Benchmark for KZn(BH4)3 (R3)

Volume: calculated: r2SCAN+rVV10 10.85 Å³/atom; r2SCAN meta-GGA 11.45 Å³/atom | lab: 10.85 Å³/atom (100 K, diffraction)